Calculated properties

| Formula | Symmetry | Theory | Volume [Å³ per atom] | expt. |
|---|---|---|---|---|
| Yb₅Pb₃ | P6₃/mcm, hexagonal | r²SCAN | 31.2 | volume 32.61 Å³/atom (diffraction) |